{"compound": "BaNiSn2Ge", "space_group": "I4mm", "method": "MACE-MPA-0 (machine-learned potential)", "lowest zone-center optical phonon frequency (negative if imaginary) [cm-1]": 83.90}
{"compound": "Ba2ZrSnO6", "space_group": "I4/m, tetragonal", "experiment": "BaZr0.5Sn0.5O3 (alloy, Pm-3m): band gap 4.2 eV (UV-vis diffuse reflectance at room temperature)", "method": "DD-PBE0", "calculated minimum direct band gap [eV]": 6.586}
{"compound": "PdSn2", "space_group": "Fm-3m, cubic", "method": "DFT-PBEsol", "intrinsic resistivity at 300 K [micro-ohm cm]": 11.5}
{"compound": "GaAl4As4Bi", "space_group": "I-4m2, tetragonal", "method": "DFT-HSE06", "calculated minimum direct band gap [eV]": 1.218}
{"compound": "Al2PbBr6", "space_group": "R3, rhombohedral", "method": "rVV10", "average volume per atom [Å³/atom]": 33.2}
{"compound": "In4GaP5", "space_group": "I-4, tetragonal", "system": "uniaxial ε_[100] = -4.5%, ε⊥ = 0", "experiment": "unstrained Ga0.2In0.8P (alloy, F-43m): band gap 1.54 eV (single crystal, 300 K, direct, absorption)", "method": "DFT-HSE06", "calculated bandgap [eV]": 1.67}
{"compound": "Mg2CdZn2Se5", "space_group": "I-4m2, tetragonal", "method": "DFT-PBEsol", "electron effective mass m* [m_e]": 0.12}
{"compound": "WHf3Se8", "space_group": "P-6m2, hexagonal", "method": "r2SCAN+rVV10", "average volume per atom [Å³/atom]": 24.0}
{"compound": "Pb4CGe3", "space_group": "Amm2, orthorhombic", "method": "DFT-r2SCAN", "remark": "doubtful", "electronic DOS in a window of about ±0.2 eV centered on the Fermi energy [states/eV per atom]": 0.294}
{"compound": "full-Heusler NbFe2Al", "space_group": "Fm-3m", "system": "+1% biaxial strain in the (110) plane", "method": "DFT-PBEsol", "strain energy per atom [meV/atom]": 3.165, "mean in-plane stress σ∥ (positive = tensile) [GPa]": 4.340}
{"compound": "PN2Br5", "space_group": "P1, triclinic", "method": "HSE06+D3(BJ)", "calculated minimum direct band gap [eV]": 2.862}
{"compound": "hcp Ag", "space_group": "P63/mmc", "method": "r2SCAN+SOC", "electronic DOS in a window of about ±0.2 eV centered on the Fermi energy [states/eV per atom]": 0.267, "⟨vF⟩ [10⁵ m/s]": 14.21}